Calculated properties

Crystal & Space group & System & expt. & Theory & Remark & Result \\
\hline
C$_{3}$HfTi$_{2}$ & Immm & - & - & HISS & - & density of states within about 0.2 eV of the Fermi level 0.085 states/eV per atom; shear modulus (Hill average) 211.4 GPa; Young's modulus (Hill average) 504.1 GPa; Poisson's ratio (Hill average) 0.193; longitudinal speed of sound in a polycrystal 8.348 km/s; transverse speed of sound in a polycrystal 5.151 km/s \\
RuPtAl2 & P4/mmm & - & - & LAK & - & density of states within about 0.2 eV of the Fermi level 0.147 states/eV per atom \\
MoPtRuW & Pmmm & at the lattice parameters of NbMoRuPt & - & DFT-PBEsol & - & density of states within about 0.2 eV of the Fermi level 0.575 states/eV per atom; mean Fermi velocity 5.697 10⁵ m/s; Drude plasma energy (mean over directions) 6.186 eV; resistivity times mean free path, ρλ (mean over directions) 8.458 10⁻¹⁶ Ω m² \\
ZrCoNiSi2 & I-4m2 & - & - & LAK & - & density of states within about 0.2 eV of the Fermi level 0.349 states/eV per atom; spin polarisation near the Fermi level 9.76 %; largest spin moment on one atom 1.182 μB \\
As$_{2}$In$_{5}$N$_{2}$P & R3m & ε$_{biax}$ = +2.4% in the (0001) plane & - & DFT-r2SCAN & - & density of states within about 0.2 eV of the Fermi level 0.074 states/eV per atom; energy relative to the unstrained cell 10.42 meV/atom; mean in-plane stress, positive in tension 3.010 GPa \\
Ba$_{2}$S$_{2}$Se$_{2}$V & I4/mmm & - & - & DFT-PBEsol & - & density of states within about 0.2 eV of the Fermi level 0.424 states/eV per atom; spin polarisation near the Fermi level 79.15 %; shear modulus (Hill average) 28.48 GPa; Young's modulus (Hill average) 73.82 GPa; elastic constant C11 110.8 GPa; elastic constant C12 59.53 GPa \\
Mg2Si & P4/nmm & - & Mg2Si (Fm-3m): shear modulus 47.6 GPa (single crystal, isotropic average of measured single-crystal elastic constants); Mg2Si (antifluorite, Fm-3m): Young's modulus 120 GPa & DFT-PBEsol & - & density of states within about 0.2 eV of the Fermi level 0.286 states/eV per atom; shear modulus (Hill average) 32.63 GPa; Young's modulus (Hill average) 82.04 GPa; elastic constant C11 92.28 GPa; elastic constant C12 34.52 GPa; elastic constant C13 29.98 GPa \\
Ag$_{5}$Hf & P4/mmm & - & - & HSEsol & - & density of states within about 0.2 eV of the Fermi level 0.433 states/eV per atom \\
Ag$_{2}$AlSr & R3m & at the lattice parameters of SrAg$_{2}$Zn & - & DFT-PBEsol & - & density of states within about 0.2 eV of the Fermi level 0.544 states/eV per atom; mean Fermi velocity 6.332 10⁵ m/s; Drude plasma energy (mean over directions) 5.670 eV; Drude plasma energy (in the basal plane) 6.631 eV; Drude plasma energy (along c) 2.914 eV; resistivity times mean free path, ρλ (mean over directions) 12.02 10⁻¹⁶ Ω m² \\
ZrAl3-type InPd$_{3}$ & - & ε$_{biax}$ = -1% in the (100) plane & - & DFT-HSE06 & - & density of states within about 0.2 eV of the Fermi level 0.128 states/eV per atom; energy relative to the unstrained cell 2.014 meV/atom; mean in-plane stress, positive in tension -2.045 GPa \\
Pb$_{3}$STe$_{3}$Zn & R3m & at the lattice parameters of Hg$_{3}$ZnSTe$_{3}$ & - & DFT (LDA) & - & density of states within about 0.2 eV of the Fermi level 0.243 states/eV per atom \\
2H-NbSe$_{2}$ & P6$_{3}$/mmc & biaxially strained by +4.5% in the (0001) plane, cell otherwise fixed & - & HSE06+D3(BJ) & - & density of states within about 0.2 eV of the Fermi level 0.840 states/eV per atom; energy relative to the unstrained cell 55.06 meV/atom; mean in-plane stress, positive in tension 8.556 GPa \\
FeLaMnSi$_{2}$ & I$\bar{4}$m2 & - & - & SCAN & - & density of states within about 0.2 eV of the Fermi level 0.595 states/eV per atom; spin polarisation near the Fermi level -16.16 %; largest spin moment on one atom 3.304 μB \\
CaGa$_{4}$ & I4/mmm & at the lattice parameters of BaGa$_{4}$ & - & r²SCAN+D3(BJ) & - & density of states within about 0.2 eV of the Fermi level 0.242 states/eV per atom \\
AgNiPtW & I$\bar{4}$m2 & - & - & DFT-PBEsol & - & density of states within about 0.2 eV of the Fermi level 0.810 states/eV per atom; mean Fermi velocity 2.710 10⁵ m/s; shear modulus (Hill average) 76.10 GPa; Young's modulus (Hill average) 207.4 GPa; elastic constant C11 298.6 GPa; elastic constant C12 226.9 GPa \\
CeIrSi$_{3}$ & I4mm & - & - & DFT-PBEsol & doubtful & density of states within about 0.2 eV of the Fermi level 1.213 states/eV per atom; largest spin moment on one atom 0.242 μB \\